Calculated properties

When rock-salt TiN (uniaxial strain ε = -0.75% along [110]) is calculated with DFT (PBE), the average volume per atom is 9.6 Å³ per atom. Experimentally, unstrained TiN (Fm-3m) has a volume of 9.49 Å³/atom (diffraction).

When zinc-blende AlAs [F-43m] (uniaxial strain ε = +3% along [001]) is calculated with DFT (PBE), the ε(0) is 11.8. In the lab, unstrained AlAs (zincblende, F-43m) shows a static permittivity of 10.1 (298 K).

We ran DFT (PBE) on Ga3 O6 Sc1 [R32] and found that its CBM effective mass is 0.28 m0.

We ran PBE0@PBE on zinc-blende AlP [F-43m] (on the lattice of GaP) and found that its calculated Eg (direct) is 5.204 eV. Experimentally, unstrained AlP (zincblende, F-43m) has a smallest direct gap of 3.62 eV (298 K).

When Bi1 Hf2 K1 O6 [Fm-3m] is calculated with DFT (PBE) (remark: doubtful), the CBM effective mass is 0.26 m0.

We ran DFT (PBE) on Mg1 O2 Zn1 [P3m1] ((0001)-plane biaxial strain: +1%) and found that its calculated band-gap energy is 1.71 eV. Experiment gives Mg0.5Zn0.5O (alloy) a band gap of 4.5 eV (film).

When Hf4Zr4C3N5 [Cm] (+3.6% shear strain between [100] and [010]) is calculated with DFT (PBEsol), the electronic DOS in a window of about ±0.4 eV centered on the Fermi energy is 0.260 states/eV per atom, the energy difference ΔE with respect to the unstrained lattice is 10.34 meV/atom and the shear stress σs is 7.749 GPa.

We ran DFT (PBE) on spinel CdCr2S4 [Fd-3m] (+2.25% biaxial strain in the (001) plane, other dimensions held) and found that its lowest optical-branch frequency at the BZ center (negative for an imaginary mode) is 85.83 cm⁻¹.

When Al10 Mo1 W1 [P312] is calculated with DFT (r2SCAN), the calculated band-gap energy is 0.00 eV.

We ran DFT (PBEsol) on Si2N2O [Cmc21] (+3% biaxial strain in the (001) plane, other dimensions held) and found that its lowest optical-branch frequency at the BZ center (negative for an imaginary mode) is 184.9 cm⁻¹.

When HfSnS4 [P-3m1] (-0.8% uniaxial strain along [11-20]) is calculated with r2SCAN+D3(BJ), the mean strain normal to the load axis is 0.172 %.

We ran HSE06+SOC on Al2 As1 Sb1 [P3m1] (uniaxial strain ε = +2% along [0001]) and found that its calculated Eg (direct) is 0.696 eV.

When scheelite SrWO4 [I41/a] (-1.5% biaxial strain in the (001) plane) is calculated with DFT (r2SCAN), the hole conductivity effective mass (directional harmonic mean) is 2.391 m0, the energy difference ΔE with respect to the unstrained lattice is 3.581 meV/atom and the average of the two in-plane principal stresses (tension taken as positive) is -2.430 GPa.

When Ni1 Pd1 Si2 [Pmn2₁] (sheared by +3.6% between the [001] and [100] axes) is calculated with PET-OMat-S (machine-learned potential), the energy difference ΔE with respect to the unstrained lattice is 4.610 meV/atom and the shear stress σs is 2.969 GPa.

When O5 Rb1 Ta2 [Cmmm] is calculated with SevenNet-0 (machine-learned potential), the elastic-constant Debye temperature TD is 448.9 K.

When Li2CoMn3O8 [R3m] is calculated with rSCAN, the largest atomic spin magnetic moment is 2.631 μ_B.

When GaAl2B3N6 [Cm] (+1.5% uniaxial strain along [100]) is calculated with SevenNet-0+D3(BJ) (machine-learned potential), the energy difference ΔE with respect to the unstrained lattice is 2.030 meV/atom and the uniaxial stress (tension positive) is 5.166 GPa.

When antiperovskite Co₄N (lattice parameters set to Mn₄N values) is calculated with DFT (r2SCAN), the magnetization M is 1.35 μ_B/atom.

We ran SCAN on Si1 Sn1 [P6₃/mmc] (remark: doubtful: it includes the strain energy of another functional's geometry) and found that its formation energy from the elements is 0.53 eV atom⁻¹.

When orthorhombic WTe₂ is calculated with r2SCAN+rVV10, the electronic DOS in a window of about ±0.4 eV centered on the Fermi energy is 0.250 states/eV per atom.

When Cd3 Se1 Te2 [P3m1] (at p = 4.5 GPa) is calculated with DFT (LDA), the change in cell volume is -7.350 %.

We ran WC on Ru1 Si2 [Fm-3m] and found that its electronic DOS in a window of about ±0.2 eV centered on the Fermi energy is 0.750 states/eV per atom and its average vF is 5.542 10⁵ m/s.

We ran DFT (PBEsol) on ZrTaCN [P3m1] and found that its electronic DOS in a window of about ±0.2 eV centered on the Fermi energy is 0.219 states/eV per atom and its average vF is 5.363 10⁵ m/s.

When Zn4GeSiO8 [I-4] (+0.75% uniaxial strain along [001]) is calculated with SevenNet-l3i5+D3(BJ) (machine-learned potential), the energy difference ΔE with respect to the unstrained lattice is 0.153 meV/atom and the uniaxial stress (tension positive) is 0.557 GPa.